Simulation summary

compound  symmetry  case  method  remark  result  experimental value
α-BiB3O6  C2  +0.75% equibiaxial strain in (100)  PBE  -  strain perpendicular to the (100) plane -0.438 %  -
WMo3N4  C2/m  +1.5% equibiaxial strain in (001)  PET-OMAD-S (machine-learned potential)  -  cell volume per atom 10 Å3/atom  -
GeSiN2O  Cm  -  HSE06@PBE  -  calculated band gap 5.1 eV  -
ZrSiC2  Cm  at p = 3 GPa  PET-OMat-S (machine-learned potential)  -  cell volume per atom 12 Å3/atom  -
Bi2S3  R-3m  -1% uniaxial strain along [11-20]  PBEsol+D3(BJ)  -  cell volume per atom 24 Å3/atom  unstrained Bi2S3 (Pnma): volume = 25.35 Å³/atom (diffraction)
rock-salt CsF  -  -  PBEsol  -  CBM effective mass 0.40 mₑ  -
nantokite (CuCl)  -  under uniaxial strain of +2% in the [001] direction  RPBE  without LO-TO splitting  highest optical phonon frequency at Γ 107 cm⁻¹  unstrained CuCl (F-43m): highest zone-centre phonon = 173 cm⁻¹ (single crystal, 80 K, Raman)
Pb2NiWO6  Fm-3m  -  PBE+U  -  net spin moment 0.0 Bohr magnetons per atom  -
FePtNi2  Pmma  under uniaxial strain of +2.4% in the [100] direction  EAM (force field)  -  strain energy per atom 2.353 meV/atom; σ (uniaxial, tension positive) 2.398 GPa  -
CaMnFeP2  I-4m2  +2% equibiaxial strain in (001), other strain components zero  r2SCAN  -  DOS within ~0.2 eV of EF 0.767 states/eV per atom  -
YSc6GaN8  Pmm2  -  MACE-MPA-0 (machine-learned potential)  -  wavenumber of the lowest-lying optical phonon at the Brillouin zone centre (negative if imaginary) -119.2 cm⁻¹  -
YTlBr4  Cmmm  +1.5% uniaxial strain along [001]  MS2  -  calculated band gap 3.2 eV  -
ZnSe  -  +3% equibiaxial strain in (001)  Stillinger-Weber (force field)  -  wavenumber of the lowest-lying optical phonon at the Brillouin zone centre (negative if imaginary) 325.2 cm⁻¹  -
SiO2  Cc  -1.2% uniaxial strain along [010]  HSE06@PBE  -  calculated min. direct gap 7.563 eV  unstrained SiO2 (P42/mnm): optical gap = 8.75 eV (single crystal, 290 K, optical absorption threshold)
Mg3ScAg4  Im-3m  -  PBE  -  DOS within ~0.4 eV of EF 0.596 states/eV per atom  -
Ga3AlAs3Sb  Cm  under uniaxial strain of -1.6% in the [001] direction  PBEsol  -  cell volume per atom 24 Å3/atom  -
SnGeSi2O8  Immm  -  PBEsol  -  CBM effective mass 0.30 mₑ  -
Pb2TaSnO6  P4/mmm  at p = 2.5 GPa  PBE  -  cell parameter a 4.101 Å; c-axis length 8.264 Å; calculated density 9.677 g/cc; average nearest-neighbor distance ⟨dNN⟩ 2.189 Å; average nearest-neighbor distance at the 12-coordinate Pb site 2.909 Å  -
VSe2  -  2D slab  PBE  -  vacuum work function 5.0 eV  -
NaY2FeO6  R-3  -  PET-OMat-S (machine-learned potential)  -  cell volume per atom 12 Å3/atom  -
TiAg3Al8  C222  -  PET-OMat-S (machine-learned potential)  -  cell volume per atom 18 Å3/atom  -
ScNbNi2  Pm  -  PBE  doubtful: it includes the strain energy of another functional's geometry  formation energy -0.3 eV atom⁻¹  -
InGaSe2  R3m  -2.4% biaxial strain in the (0001) plane, other dimensions held  PBEsol+D3(BJ)  -  strain energy per atom 11.41 meV/atom; mean in-plane stress σ∥ (positive = tensile) -3.026 GPa  -
Co2NiSi6  Immm  -  MACE-MPA-0 (machine-learned potential)  -  formation energy -0.5 eV atom⁻¹  -